Computed values

formula  system  method  V/N [Å³/atom]  experiment
L12 MgAg$_{3}$  biaxially strained by -1.6% in the (001) plane  WC  17.1  unstrained MgAg3 (Pm-3m): volume = 17.34 Å³/atom (diffraction)